First-principles data

TiZrSi2 (space group Cmmm) by PET-OMAD-S (machine-learned potential) -> lowest optical phonon at the zone centre (negative if imaginary) -63.37 cm⁻¹
Ba2AlNbO6 (barium aluminum niobate) (space group Fm-3m) by DFT-PBE -> shear modulus (Hill average) 92.61 GPa, Young's modulus (Hill average) 232.2 GPa, Poisson's ratio (Hill average) 0.254, longitudinal speed of sound in a polycrystal 6.704 km/s, transverse speed of sound in a polycrystal 3.850 km/s
PbSi5C2Ge4 (space group Pm) by PW91 (remark: doubtful: it includes the strain energy of another functional's geometry) -> formation energy 0.30 eV per atom
CsCl-type RhAl by DFT-PBE -> volume 13.5 Å³ per atom
WS2 (tungsten disulphide), ultrathin sheet, +2% equibiaxial in-plane strain by hybrid DFT (HSE06) -> ionization potential 6.17 eV
InAlN2 (space group Cm), (001) plane strained biaxially by +0.75% by DFT (r2SCAN) -> static dielectric constant 10.3
simple cubic Bi (space group Pm-3m), started as Pm-3m by SevenNet-l3i5 (machine-learned potential) -> volume 35.2 Å³ per atom [lab value: Bi (R-3m): volume = 35.39 Å³/atom (diffraction)]
Mn3WO8 (space group C2/m) by DFT-PBE (remark: doubtful) -> lattice constant a 9.305 Å, lattice constant c 4.677 Å, β of the conventional cell 92.97 °